Computed values

Calculations on a sheet of Bi₂Sb₂SeSTe₄ with PBEsol yield an E_vac − E_CBM of 4.45 eV.
With PBE, we obtain for the (110) surface of zinc-blende ZnS (space group F-43m) (7.6 Å film) an E_vac − E_CBM of 3.50 eV. When it is measured, the electron affinity is 3.8 eV ((110) face, photoemission ionisation energy minus band gap).